First-principles data

NbFe2In (Fm-3m), +1% biaxial strain in the (110) plane | HSE06 (remark: without LO-TO splitting) | highest-frequency Γ mode without LO–TO splitting 279 1/cm
MnCo (Pmma), +0.5% isotropic strain within the (001) plane | PBEsol (remark: without LO-TO splitting) | highest-frequency Γ mode without LO–TO splitting 313 1/cm
MgCdZn2TeSe3 (Cm), shear strain of +1.5% between the [010] and [001] directions | PBEsol (remark: without LO-TO splitting) | highest-frequency Γ mode without LO–TO splitting 292 1/cm
TiAuIn (F-43m) | LDA (remark: without LO-TO splitting) | highest-frequency Γ mode without LO–TO splitting 207 1/cm
TiTaCN (R-3m) | PET-OMAD-S (machine-learned potential) (remark: without LO-TO splitting) | highest-frequency Γ mode without LO–TO splitting 716 1/cm
gallium sesquioxide (Pbcn), ε_biax = +1% in the (010) plane, all other strains zero | r2SCAN (remark: without LO-TO splitting) | highest-frequency Γ mode without LO–TO splitting 714 1/cm [experimental value: unstrained Ga2O3 (monoclinic beta, C2/m): highest zone-centre phonon 766.7 cm⁻¹ (single crystal, 300 K, Raman scattering)]
GaAl4As5 (I-4m2) | GFN1-xTB (tight binding) (remark: without LO-TO splitting) | highest-frequency Γ mode without LO–TO splitting 369 1/cm
iron tetraphosphide (C2221) | SevenNet-0 (machine-learned potential) (remark: without LO-TO splitting) | highest-frequency Γ mode without LO–TO splitting 389 1/cm
Ga2ZnGeO6 (R3) | HISS+SOC (remark: without LO-TO splitting) | highest-frequency Γ mode without LO–TO splitting 751 1/cm
Co2ZnSn (Fm-3m), ε_biax = +2.4% in the (110) plane, all other strains zero | r2SCAN (remark: without LO-TO splitting) | highest-frequency Γ mode without LO–TO splitting 217 1/cm
TaHfW4Mo2 (P-4m2) | PET-MAD-S 1.6 (machine-learned potential) (remark: without LO-TO splitting) | highest-frequency Γ mode without LO–TO splitting 222 1/cm
Sr6Ca2N4Se (R3m), +0.8% isotropic strain within the (0001) plane | PET-MAD-S 1.6 (machine-learned potential) (remark: without LO-TO splitting) | highest-frequency Γ mode without LO–TO splitting 425 1/cm
CdZn2In2O6 (R3m), ε_biax = +3% in the (11-20) plane, all other strains zero | HSE06 (remark: without LO-TO splitting) | highest-frequency Γ mode without LO–TO splitting 630 1/cm
KRb3Cl4F4 (Amm2), shear strain of +5.4% between the [001] and [100] directions | MACE-MPA-0 (machine-learned potential) (remark: without LO-TO splitting) | highest-frequency Γ mode without LO–TO splitting 387 1/cm
Mg3AuN (Pm-3m) | PBEsol (remark: without LO-TO splitting) | highest-frequency Γ mode without LO–TO splitting 527 1/cm
Ca2LaS3 (P-3m1) | r2SCAN (remark: without LO-TO splitting) | highest-frequency Γ mode without LO–TO splitting 303 1/cm
Hf2InN (P63/mmc), +1% isotropic strain within the (11-20) plane | r2SCAN (remark: without LO-TO splitting) | highest-frequency Γ mode without LO–TO splitting 526 1/cm
PtPdPb (C2/m) | PET-OMat-S (machine-learned potential) (remark: without LO-TO splitting) | highest-frequency Γ mode without LO–TO splitting 137 1/cm
NbV2SiC4 (P3m1) | PBEsol (remark: without LO-TO splitting) | highest-frequency Γ mode without LO–TO splitting 740 1/cm
L12-ordered Au3Cu, +2% isotropic strain within the (110) plane | PET-MAD-S 1.6 (machine-learned potential) (remark: without LO-TO splitting) | highest-frequency Γ mode without LO–TO splitting 153 1/cm
BeHgZn2S4 (I-42m) | PBEsol (remark: without LO-TO splitting) | highest-frequency Γ mode without LO–TO splitting 550 1/cm
IrPt2Pd (P4/mmm), at the lattice parameters of CoPt2Pd | HSE06 (remark: without LO-TO splitting) | highest-frequency Γ mode without LO–TO splitting 210 1/cm
LaNaOSe (P4/nmm), on the lattice of LaAgOSe | PBEsol (remark: without LO-TO splitting) | highest-frequency Γ mode without LO–TO splitting 470 1/cm
MnP-type tungsten monophosphide, +3% isotropic strain within the (001) plane | r2SCAN (remark: without LO-TO splitting) | highest-frequency Γ mode without LO–TO splitting 413 1/cm
Ga5Al2As4Sb3 (R3m) | r2SCAN (remark: without LO-TO splitting) | highest-frequency Γ mode without LO–TO splitting 371 1/cm
Ga3BN2As2 (Cm) | PBEsol (remark: without LO-TO splitting) | highest-frequency Γ mode without LO–TO splitting 825 1/cm
LaN2 (C2/c) | PBEsol (remark: without LO-TO splitting) | highest-frequency Γ mode without LO–TO splitting 1346 1/cm
NbPt (Amm2), under uniaxial strain of +0.5% in the [001] direction | PET-MAD-S 1.6 (machine-learned potential) (remark: without LO-TO splitting) | highest-frequency Γ mode without LO–TO splitting 214 1/cm
MgZnO2 (Pmmn), +2% isotropic strain within the (100) plane | PBEsol (remark: without LO-TO splitting) | highest-frequency Γ mode without LO–TO splitting 517 1/cm
ZnTe (F-43m), +0.5% uniaxial strain along [111] | PBEsol (remark: without LO-TO splitting) | highest-frequency Γ mode without LO–TO splitting 181 1/cm [experimental value: unstrained ZnTe (zinc blende, F-43m): highest zone-centre phonon 177 cm⁻¹ (single crystal, 300 K, off-resonance Raman)]
TiPdGe (P-62m), +2.4% isotropic strain within the (0001) plane | PBEsol (remark: without LO-TO splitting) | highest-frequency Γ mode without LO–TO splitting 259 1/cm
Hf3TaO (Pm-3m) | HSE06 (remark: without LO-TO splitting) | highest-frequency Γ mode without LO–TO splitting 479 1/cm